Computed values

r2SCAN run on IrLa₄S₂Se [P2/m], +2.4% uniaxial strain along [001], other dimensions held finished: average distance from each atom to its closest neighbor = 2.936 Å, shortest La nearest-neighbour distance = 2.850 Å, largest La–ligand distance in the first coordination shell = 3.143 Å
MN15-L run on N₂Zn₃ [R3̄c] finished: density of states within about 0.2 eV of the Fermi energy = 0.038 states/eV per atom
r2SCAN run on BiCoO [R3̄m] finished: density of states within about 0.2 eV of the Fermi energy = 0.520 states/eV per atom, maximum local spin moment = 2.509 μ_B
HSE06 run on α-PbO2-type O₂Sn [Pbcn], -2.4% uniaxial strain along [001] finished: cell parameter a = 4.786 Å, b = 5.760 Å, unit cell dimension c = 5.106 Å, theoretical density = 7.111 g cm⁻³, average distance from each atom to its closest neighbor = 2.027 Å, shortest Sn nearest-neighbour distance = 2.027 Å; vs observed: O2Sn (Pbcn): a = 4.714, b = 5.727, c = 5.214 Å (powder, X-ray diffraction, on the paper's own axes); unstrained O2Sn (cassiterite, P42/mnm): density 6.99 g/cm³ (pure material)
r2SCAN run on CrO₈RbSe₂ [P3̄], spins up-up-down finished: total magnetic moment per atom = 0.08 μB per atom
r2SCAN run on AgGa₅In [P4/mmm], +2.4% biaxial strain in the (110) plane, other dimensions held finished: average distance from each atom to its closest neighbor = 2.905 Å, shortest Ag nearest-neighbour distance = 2.887 Å, largest Ag–ligand distance in the first coordination shell = 2.956 Å
r2SCAN run on AlLuSi₂ [P3̄m1] finished: lowest optical phonon frequency at Γ (imaginary shown as negative) = 72.86 cm⁻¹
PBEsol run on ordered Sc₀.₅Al₀.₂₅Ga₀.₂₅N [Pm] (remark: doubtful) finished: harmonic mean of the directional hole effective masses = 1.158 mₑ
LDA run on hP12-B₂W finished: density of states within about 0.4 eV of the Fermi energy = 0.266 states/eV per atom
LDA run on K₃SiTe₃ [C2/m] (remark: doubtful: it includes the strain energy of another functional's geometry) finished: formation energy = -0.81 eV/atom
r2SCAN run on BeZnSeTe [Pmm2], -3% biaxial strain in the (010) plane, other dimensions held (remark: without LO-TO splitting) finished: ω_max(Γ) = 512 cm⁻¹
PET-OMat-S (machine-learned potential) run on HfInPd₂ [P4/mmm] finished: C44 = 44.89 GPa, Voigt-Reuss-Hill Poisson ratio ν_VRH = 0.400, aggregate compressional wave velocity V_P = 3.816 km s⁻¹, transverse sound velocity v_t of the polycrystalline aggregate = 1.558 km s⁻¹, θ_D from elastic constants = 200.2 K; vs observed: HfInPd2 (Heusler, Fm-3m): Debye temperature 243 K (ceramic, calorimetric, specific heat)
r²SCAN+rVV10 run on Fe3SiTe2 [P63/mmc] finished: total magnetic moment per atom = 1.14 μB per atom
r2SCAN run on Ti3Co2PdSi3 [Amm2] finished: formation energy = -0.76 eV/atom
PBEsol run on CuInSn6 [R-3], -1.2% uniaxial strain along [1-100] finished: density of states within about 0.2 eV of the Fermi energy = 0.477 states/eV per atom, strain energy = 0.246 meV per atom, uniaxial tensile stress (negative in compression) = -0.377 GPa
r2SCAN run on CoIr₂Nb [P4/mmm] finished: C13 = 222.6 GPa, C33 = 486.1 GPa, C44 = 216.4 GPa, Voigt-Reuss-Hill Poisson ratio ν_VRH = 0.250, aggregate compressional wave velocity V_P = 5.878 km s⁻¹, transverse sound velocity v_t of the polycrystalline aggregate = 3.393 km s⁻¹
HSE06 run on CoNi4Au3 [Cmmm] (remark: doubtful: the cell isn't fully relaxed) finished: total magnetic moment per atom = 0.75 μB per atom
SevenNet-0 (machine-learned potential) run on CuGa₂PSe₂ [I4̄m2] finished: lowest optical phonon frequency at Γ (imaginary shown as negative) = 58.97 cm⁻¹
r²SCAN+rVV10 run on BrFPb [P4/nmm] finished: volume = 21.9 Å^3/atom; vs observed: volume 22.10 Å³/atom (diffraction)
r²SCAN+rVV10 run on C₁₈H₁₄O₂S₂ [P1̄], at 2 GPa finished: harmonic mean of the directional hole effective masses = 1.335 mₑ
HSE06 run on CMgN₂ [R3̄m] finished: volume = 10.9 Å^3/atom
PBEsol+DMFT run on Cl₆InMgTi [P312] finished: largest long-lived d-shell local moment in the paramagnetic state = 0.998 μ_B, instantaneous d-shell moment (maximum over sites) = 1.395 μ_B
LDA run on Al₄Ba [I4/mmm], -0.75% biaxial strain in the (001) plane finished: density of states within about 0.2 eV of the Fermi energy = 0.284 states/eV per atom
HSE06 run on KZr3O6 [Cm] (remark: doubtful: it includes the strain energy of another functional's geometry) finished: formation energy = -3.07 eV/atom